compound, space group, system, theory, V/N [Å³ per atom], expt.
Zn2SSe, No. 156, -, MACE-MPA-0 (machine-learned potential), 22.0, -
RuNiSi4, No. 123, -, GGA-PBE, 14.3, -
CaV2F10, No. 5, -, PBE+U, 16.1, -
chalcopyrite AgAlSe2, I-42d, -, PBE+D4, 24.4, volume 23.83 Å³/atom (diffraction)
InGaNSb, No. 156, (0001)-plane biaxial strain: -0.5%, PET-OMat-S (machine-learned potential), 22.3, -
CoPt7Ni6, C2/m, +1% uniaxial strain along [001], LDA, 12.6, -
Ba2SnO4, I4/mmm, -, rigid-ion Morse (force field), 16.4, volume 16.17 Å³/atom (diffraction)
SrRuO3, No. 74, -, SevenNet-0 (machine-learned potential), 12.6, SrRuO3 (Pnma): volume 12.08 Å³/atom (diffraction)
HfMo2N3, No. 194, (11-20)-plane biaxial strain: +3%, GGA-PBEsol, 10.8, -
Ca3Pb, No. 221, uniaxial [001] strain of -1.6%, PET-OMAD-S (machine-learned potential), 30.9, -
TaNSe, No. 14, -, GGA-PBE, 15.1, -
Co3NiSi4, No. 146, (0001)-plane biaxial strain: -2%, GFN1-xTB (tight binding), 11.5, -